Calculated properties

WMo2N3 [P-3m1, trigonal], under biaxial strain of +3% in the (0001) plane by PET-OMAD-S (machine-learned potential) → cell volume per atom 10.2 Å^3/atom
PtNbSe2Te2 [P3m1, trigonal] by r²SCAN+rVV10 → calculated electronic band gap 0.00 eV
AlIn2GaO6 [R3, rhombohedral], under biaxial strain of -1.5% in the (0001) plane by DFT-PBEsol → E(ε) − E(0) 6.266 meV per atom, mean in-plane stress σ∥ (positive = tensile) -6.147 GPa
V2TaMoC4 [C2/m, monoclinic] by DFT-r2SCAN (remark: doubtful: it includes the strain energy of another functional's geometry) → formation energy from the elements -0.44 eV/atom
SnSi2O6 [C2], +1.6% biaxial strain in the (001) plane by rigid-ion Morse (force field) → cell volume per atom 15.3 Å^3/atom
monoclinic ZrO2 [P21/c] by DFT-PBEsol → cell volume per atom 11.6 Å^3/atom; vs lab value: volume 11.74 Å³/atom (diffraction)
CuPt-ordered GaAlAs2 [R3m], at 1 GPa by MACE-MPA-0 (machine-learned potential) (remark: without LO-TO splitting) → highest phonon wavenumber at q = 0 (without LO–TO splitting) 337 cm^-1
delafossite CuYO2 [R-3m, rhombohedral] by DFT-PBEsol → cell volume per atom 15.0 Å^3/atom
zinc blende InP, under biaxial strain of +1% in the (001) plane by PBE0@PBE → calculated smallest direct gap 1.889 eV; vs lab value: unstrained InP (cubic (-43m), F-43m): band gap 1.35 eV
Li2CdSiSe4 [I-4, tetragonal] by DFT (LDA) → hole eff. mass (directional harmonic avg.) 0.882 mₑ
Cr3Fe3Ge2 [Amm2] by r²SCAN+rVV10 (remark: doubtful: it includes the strain energy of another functional's geometry) → formation energy from the elements 0.14 eV/atom
Ga2AlAs3 [Imm2, orthorhombic], uniaxial [010] strain of +1.6% by HSE06@PBE → calculated smallest direct gap 1.498 eV
Mo4SeS [P-3m1, trigonal] by MACE-MPA-0 (machine-learned potential) (remark: doubtful: it includes the strain energy of another functional's geometry) → formation energy from the elements 0.09 eV/atom
KLiNb2O6 [R3, rhombohedral] by DFT-PBE → calculated electronic band gap 4.01 eV
NiAs-type PtSb [P63/mmc], started as P63/mmc by DFT-r2SCAN → average DOS within approximately ±0.2 eV of the Fermi level 0.432 states/eV per atom, average band velocity magnitude at EF 8.119 10⁵ m/s
Ta3Nb3Sn2 [Pmm2], +1% uniaxial strain along [100] by DFT (LDA) → average DOS within approximately ±0.2 eV of the Fermi level 1.219 states/eV per atom
TaSi2 [I4/mmm, tetragonal] by DFT-PBE → average DOS within approximately ±0.2 eV of the Fermi level 0.281 states/eV per atom, average band velocity magnitude at EF 7.590 10⁵ m/s
In3AlN4 [R3m, rhombohedral] by DFT-PBE (remark: doubtful: the gap is so narrow that the bands may be crossed or inverted) → calculated electronic band gap 0.03 eV
Pd2FeNiO4 [C2/m, monoclinic] by DFT-PBE → cell volume per atom 10.8 Å^3/atom
LiCu2Zn [P4/mmm, tetragonal] by DFT-PBE → cell volume per atom 12.7 Å^3/atom
Cd3F2Br4 [I4/mmm, tetragonal], under biaxial strain of +2.4% in the (001) plane by DFT-PBEsol → average ε∞ 3.333
Co2Ni3Cu2 [Cm] by DFT-PBEsol → net magnetic moment μ 0.68 μB per atom
TiTa2NbO8 [Immm, orthorhombic] by DFT-r2SCAN → cell volume per atom 11.5 Å^3/atom
ZnSnN2 [R-3m, rhombohedral] by DFT-PBEsol → wavenumber of the lowest-lying optical phonon at the Brillouin zone centre (negative if imaginary) 69.26 cm^-1
Ga2PAs [P-4m2] by DFT-PBEsol → hole eff. mass (directional harmonic avg.) 0.144 mₑ
ThNi2 [Fd-3m, cubic], in the unit cell of ThIr2 by DFT-PBEsol → average DOS within approximately ±0.2 eV of the Fermi level 1.326 states/eV per atom, Voigt–Reuss–Hill shear modulus 19.07 GPa, Young's modulus E in the Hill approximation 52.02 GPa, single-crystal elastic constant C11 85.63 GPa, single-crystal elastic constant C12 52.59 GPa, single-crystal elastic constant C44 20.99 GPa
marcasite-type RuSb2 [Pnnm] by DFT-r2SCAN → cell volume per atom 21.5 Å^3/atom; vs lab value: volume 21.05 Å³/atom (diffraction)
cubic perovskite LaAlO3 by PET-OMAD-S (machine-learned potential) (remark: without LO-TO splitting) → highest phonon wavenumber at q = 0 (without LO–TO splitting) 651 cm^-1
C40 VSi2 [P6422] by DFT (LDA) → S-wave velocity of the polycrystalline material 5.816 km/s, θD from elastic constants 827.8 K; vs lab value: transverse speed of sound 5.54 km/s (by ultrasonic measurement), Debye temperature 560 K (calorimetric)
Co4AlSiO8 [F-43m, cubic], uniaxial [111] strain of +1.2% by DFT-PBE → cell volume per atom 9.9 Å^3/atom
HfGeSi4N8 [F-43m, cubic] by GLLB-SC → calculated smallest direct gap 4.866 eV
wurtzite AlN [P63mc, hexagonal], P = 10 GPa by PW91 → bulk modulus B 232 GPa; vs lab value: AlN (wurtzite, P63mc) at ambient pressure: bulk modulus 210 GPa (300 K, adiabatic, derived from single-crystal stiffnesses)